FHoO (#215), ion: Cu, by: interstitial, directions: 1 by r2SCAN (on a learned potential's structures, which DFT didn't relax again where its forces were small, with any size correction from that potential's own relaxations) -> migration energy of interstitial copper 1.84 eV
ScIn(PO4)2 (I-4m2) by r2SCAN meta-GGA -> volume per atom 10.8 A^3/atom
ZnSe with 10^19 lithium dopant atoms per cubic centimetre, synthesized at 1000 °C with the anion share set to 1 by HSE (33% exact exchange) defect energies in mass action -> common logarithm of the number of holes per cubic centimeter 18.05
antiperovskite Ca3SnO (Pm-3m), (110) surface by r2SCAN meta-GGA -> specific surface energy 0.95 J m⁻²
Ga₃Th₂(010) surface (#63) by DFT (PBE) -> specific surface energy 1.06 J m⁻²
ilmenite BiNaO₃ by HSE06 hybrid DFT -> calculated bandgap 2.79 eV [experiment: band gap 2.6 eV]
Br₅INa₃Y (#43) by r2SCAN+rVV10 -> calculated bandgap 4.04 eV
YGaGeO5 (Pbam) by HSE06 hybrid DFT -> calculated direct band gap 5.37 eV
Rh3Ir2Sn2P (I4mm), (001) surface by r2SCAN meta-GGA -> specific surface energy 0.54 J m⁻²
Ba₂O₃Pd (#71) by r2SCAN meta-GGA -> magnetic moment per atom 0.00 μB/atom
GaAs with 10^18.03 beryllium dopant atoms per cubic centimetre, synthesized at 600 °C with the anion share set to 0.5 by r2SCAN (remark: an upper limit) -> log10 of the compensating charge density in cm⁻³ 12
MoS2: monolayer MoS2 with 1 Mo and 2 S removed, structure 00b862 by PBEsol -> E − E_initial -0.09 eV
Cl₄InTl₃ (#229) by HSE06 hybrid DFT -> calculated bandgap 1.91 eV
Ba2CuNiN2 (P-1) by r2SCAN meta-GGA -> calculated density 5.77 g/cm3, cohesive energy per atom 4.23 eV/atom, Fermi-level density of states 0.29 per eV per atom
OSTh(001) surface (#129) by r2SCAN+D4 -> IP 6.66 eV
Ba3P2 (R-3c), interstitial H by r2SCAN+rVV10, against HSE06's band edges -> H_i acceptor level above the VBM 1.00 eV